Q: What does r2SCAN give for C3Si11 (R3m)?
A: The mean atomic volume is 15.6 Å3/atom.

Task: estimate the HSE03+SOC result for MgCd (P4/mmm) (remark: doubtful: it relaxed to a cell whose proportions differ from the given one's by over 8%).
Answer: mean atomic volume 21.5 Å3/atom
Measurements on MgCd (Pmma) find a volume of 21.31 Å³/atom (diffraction).